DFT results

Q: What does HSE06@PBE give for orthorhombic ordered AlP$_{0.75}$As$_{0.25}$ [Amm2]?
A: The calculated bandgap energy is 2.05 eV.

Task: estimate the HSE06 hybrid DFT result for hexagonal ordered W$_{0.5}$Mo$_{0.5}$Te$_{2}$ [P-6m2] (1 GPa).
Answer: calculated bandgap energy 1.01 eV

Q: What does PBE0@PBE give for rhombohedral LiAsF$_{6}$ [R-3]?
A: The calculated bandgap energy is 9.02 eV.

Task: estimate the PBEsol+SOC result for trigonal Hf$_{4}$Al$_{2}$CN [P-3m1].
Answer: calculated bandgap energy 0.00 eV

Q: What does LAK give for monoclinic AlNbO$_{4}$ [P2$_{1}$/c]?
A: The calculated bandgap energy is 2.06 eV.

Task: estimate the GLLB-SC result for rhombohedral Cu$_{3}$NbSe$_{3}$S [R3m] (+2% biaxial (11-20) strain at constant perpendicular cell length).
Answer: calculated bandgap energy 2.36 eV

Task: estimate the HSE06@PBE result for Ga3AlAs4 [P3m1].
Answer: calculated bandgap energy 1.46 eV
When Ga0.75Al0.25As (alloy, F-43m) is measured, the band gap is 1.81 eV (film, 300 K, direct, reflectivity).

Q: What does DFT (PBEsol) give for alpha-MoSi$_{2}$ (uniaxial [110] strain of +0.8%)?
A: The calculated bandgap energy is 0.00 eV.

Task: estimate the DFT (PBEsol) result for trigonal ZrTiMo$_{4}$N$_{6}$ [P-3m1] (biaxial ε$_{∥}$ = +1.5%, (0001) plane).
Answer: calculated bandgap energy 0.00 eV

Q: What does GW (G0W0@PBE) give for galena (PbS) [Fm-3m] (uniaxial [111] strain of +1.2%)?
A: The calculated bandgap energy is 0.74 eV.
In the lab, unstrained PbS (Fm-3m) shows a band gap of 0.41 eV (powder, diffuse reflectance).

Task: estimate the HSE06 hybrid DFT result for hexagonal Na3Sb [P63/mmc] (+1.5% biaxial strain in the (0001) plane).
Answer: calculated bandgap energy 1.00 eV
Measurements on unstrained Na3Sb (α, P63/mmc) find a band gap of 1.1 eV.

Q: What does rSCAN give for tetragonal Hg$_{2}$MgS$_{2}$Se [I-4m2]?
A: The calculated bandgap energy is 0.70 eV.

Q: What does DFT (PBEsol) give for InB5N3As3 [Cm]?
A: The calculated bandgap energy is 0.00 eV.

Q: What does r2SCAN meta-GGA give for orthorhombic CsTiOSe [Pmm2] (fixed RbTiOSe cell)?
A: The calculated bandgap energy is 0.00 eV.

Q: What does HSEsol give for rhombohedral GaLuO$_{3}$ [R-3]?
A: The calculated bandgap energy is 5.52 eV.

Q: What does PBE0@PBE give for tetragonal Lu$_{2}$AsPO$_{8}$ [I-4m2]?
A: The calculated bandgap energy is 7.10 eV.

Q: What does WC give for tetragonal V$_{2}$Ir$_{3}$Cu$_{3}$ [P-4m2] (20 GPa)?
A: The calculated bandgap energy is 0.00 eV.

Task: estimate the DFT (PBEsol) result for orthorhombic ordered Si$_{0.5}$Ge$_{0.5}$ [Pmna] (shear strain of +1.5% between the [100] and [010] directions).
Answer: calculated bandgap energy 0.35 eV
When Si0.5Ge0.5 (alloy, amorphous) is measured, the optical gap is 1.43 eV (film, hydrogenated a-Si,Ge:H, about 50 at.% Ge, magnetron sputtered, Tauc plot).

Task: estimate the DFT (PBE) result for cubic PbSiO$_{3}$ [Pm-3m].
Answer: calculated bandgap energy 1.57 eV

Task: estimate the GW (G0W0@PBEsol) result for tetragonal ZrGeO$_{4}$ [P-4m2].
Answer: calculated bandgap energy 2.27 eV

Task: estimate the HSE06@PBE result for chalcopyrite MgSiAs2 [I-42d].
Answer: calculated bandgap energy 1.80 eV
Measurements on it find an optical gap of 1.83 eV (at an unstated temperature).

Task: estimate the DFT (PBEsol) result for BaCaYPO6 [F-43m].
Answer: calculated bandgap energy 4.26 eV

Task: estimate the vdW-DF-cx result for tetragonal ZrPCl [P-4m2] (2 GPa).
Answer: calculated bandgap energy 0.40 eV

Task: estimate the DFT (PBE) result for Pb2GeS3 [P-3m1] (+2.4% biaxial strain in the (0001) plane) (remark: doubtful: so small a gap may close between the k-points).
Answer: calculated bandgap energy 0.09 eV